Calculated properties

With GGA-PBE, we obtain for the (111) surface of Nb-Sn compound Nb3Sn (No. 221) (4.8 Å film) a work function of 4.24 eV.
Calculations on Zn4Te3S (P-43m) with GGA-PBE yield a highest zone-centre vibration of the computed cell of 241.1 cm⁻¹ and an energy of mixing from ZnTe and ZnS in the F-43m structure of 43.71 meV/atom.
With PW91, we obtain for Bi substituting for Ti in Sr3ZrTi2O9 (P-3) (1 in 6) (remark: doubtful: it includes the strain energy of another functional's geometry) a substitution energy of 7.97 eV.
Calculations on L10 NiFe (P4/mmm) with r2SCAN+rVV10 (remark: doubtful: it includes the strain energy of another functional's geometry) yield an energy of formation of -0.10 eV per atom.
Calculations on a W dopant on a Nb site (W_Nb) (6-fold site) in Nb3B2 (niobium boride) (No. 127) (1 in 18) with GGA-PBE yield a density of states within about 0.4 eV of the Fermi level of 0.304 states/eV per atom.
With r²SCAN, we obtain for a Cu dopant on a Cd site (Cu_Cd) in chalcopyrite CdSiAs2 (1 in 8) a substitution energy of 1.05 eV.
Calculations on a film with its surfaces parallel to the (110) planes of ScInN2 (scandium indium nitride) (about 9 Å thick ({100} on the underlying cubic axes)) with GGA-PBEsol yield an electron affinity of 3.77 eV.
With GGA-PBE, we obtain for the (010) surface of GaAl2As2P (No. 8) (4.0 Å film) a surface energy of 0.57 J/m².
With LDA, we obtain for a sheet of InGaS2 (P63mc) (1 layer) (remark: doubtful) an electron affinity of 4.23 eV.
Calculations on a 2D sheet of 3R-GaSe (1 layer) with revPBE+D3(BJ) yield a calculated band gap of 2.12 eV. As measured, GaSe (R3m) has a band gap of 3.0 eV (film, doped, 2 layers, 77 K, Scanning tunnelling spectroscopy).
Calculations on a 2D sheet of SnBiSbTe4 (No. 160) (1 layer) with optB88-vdW (remark: doubtful) yield an ionization potential of 5.23 eV.
Calculations on neutral Zr on the Al site (Zr_Al) (next to 8 Al, 3 W and 1 Zr) in Zr-W-Al compound ZrWAl6 (No. 12) (under +1% of biaxial strain in the (001) plane ({101} on the underlying tetragonal axes), 24-atom cell, from the pure elements) with GGA-PBEsol yield a defect formation energy of 1.25 eV.